crystal & space group & case & method & remark & result & expt. \\
\hline
tetratantalum hafnium pentacarbide & C2/m & B-for-C substitution (next to 6 Ta), 1 in 15 & PBEsol & - & lattice parameter a 10.50 angstrom; b-axis lattice constant 3.164 angstrom; unit-cell edge length c 7.758 angstrom; average bond length at the dopant site (6 nearest neighbors) 2.249 angstrom; relative change in volume per atom 0.544 % & - \\
Mg2Zn2S3Se & P3m1 & (11-20) surface, 9.8 Å film & r2SCAN & doubtful: it includes the strain energy of another functional's geometry & specific surface energy 0.55 J/m^2 & - \\
AlGaP$_{2}$ & R3m & neutral P monovacancy (next to 3 Ga and 1 P), 28-atom cell & rSCAN & doubtful & net spin magnetisation per cell 0.476 μ_B; maximum atom-resolved spin moment 0.029 μ_B & - \\
rutile-type silicon dioxide(001) surface & - & 4.0 Å film & PBEsol & doubtful: it includes the strain energy of another functional's geometry & specific surface energy 3.44 J/m^2 & SiO2 (phase not stated): mean surface energy 0.3 J/m² \\
PdLi$_{2}$O$_{2}$(010) surface & Immm & 3.8 Å film & r2SCAN & - & CBM depth below vacuum 2.18 eV & - \\
3R graphite (carbon) & - & isolated sheet, 3 layers & LDA & doubtful & E$_{vac}$ − E$_{F}$ 4.52 eV & C (graphene, P63/mmc): work function 4.5 eV (monolayer, UPS) \\
La$_{8}$O$_{4}$SeS$_{7}$ & Pm & - & PBEsol & - & hole conductivity effective mass (directional harmonic mean) 0.944 m0; ΔE$_{mix}$ vs. Pnma La$_{2}$OS$_{2}$ and Pnma La$_{2}$OSe$_{2}$ -3.713 meV/atom & - \\
HgMnO3 & Pm-3m & - & WC & - & magnetic moment per atom 0.59 μB per atom & - \\
α-stannous oxide & - & In-for-Sn substitution, 1 in 16 & SevenNet-l3i5 (machine-learned potential) & doubtful: it includes the strain energy of another functional's geometry & substitution energy 0.22 eV & - \\
sulphur & Pbam & - & rev-vdW-DF2 & - & electronic DOS in a window of about ±0.4 eV centered on the Fermi energy 0.458 states/eV per atom & - \\
AlN & Fm-3m & (001) surface, 4.0 Å film & PBE0@PBE & - & calculated smallest direct gap 4.878 eV & AlN (F-43m): smallest direct gap 5.93 eV (film, spectroscopic ellipsometry) \\
GaBAs2 & R3m & (11-20) surface, 3.7 Å film & PBE & - & CBM depth below vacuum 4.09 eV & - \\
AgThPO(100) surface & P4/nmm & 7.9 Å film & PBEsol & - & E$_{vac}$ − E$_{F}$ 3.28 eV & - \\
Zr3WRu2Si3 & Amm2 & - & PET-OMAD-S (machine-learned potential) & without LO-TO splitting & maximum zone-center phonon frequency (no LO-TO splitting) 411 cm^-1 & - \\
AuInTe2 & P3m1 & (11-20) surface, 6.8 Å film & PBEsol & - & specific surface energy 0.20 J/m^2 & - \\
CSi$_{3}$(100) surface & Fmm2 & 8.5 Å film & PBE & - & CBM depth below vacuum 4.47 eV & - \\
CsRbPdCl6 & F-43m & neutral Cl vacancy, 36-atom cell & B3LYP & - & calculated max. energy gap near E$_{F}$ 2.143 eV; calculated E$_{gap}$ (HOMO-LUMO) 2.143 eV; maximum atom-resolved spin moment 0.467 μ_B & - \\
Mg4H2O5 & P-3m1 & sheet, 2 layers & LDA & - & CBM depth below vacuum 1.16 eV & - \\
Sb$_{4}$S$_{3}$Se$_{3}$ & Pmc2$_{1}$ & isolated sheet, 2 layers & PBE+D3(BJ) & - & calculated smallest direct gap 1.009 eV & Sb4S3Se3 (alloy, Pnma): band gap 1.33 eV (nanostructure, optical absorption) \\
SnVS$_{4}$ & P2/m & - & vdW-DF-cx & - & average volume per atom 19.9 Å3/atom & - \\
Zn$_{3}$CdS$_{3}$O & Amm2 & - & SevenNet-l3i5 (machine-learned potential) & - & average volume per atom 20.3 Å3/atom & - \\
Zr$_{2}$CO(10$\bar{1}$0) surface & R$\bar{3}$m & 5.7 Å film & PBE & - & E$_{vac}$ − E$_{F}$ 3.81 eV & - \\
2H-gallium antimonide(10$\bar{1}$0) surface & - & 14.9 Å film & PBEsol & - & specific surface energy 0.47 J/m^2 & - \\
InAgI$_{4}$ & P2/m & isolated sheet, 1 layer & PBE+D3(BJ) & - & CBM depth below vacuum 4.79 eV & - \\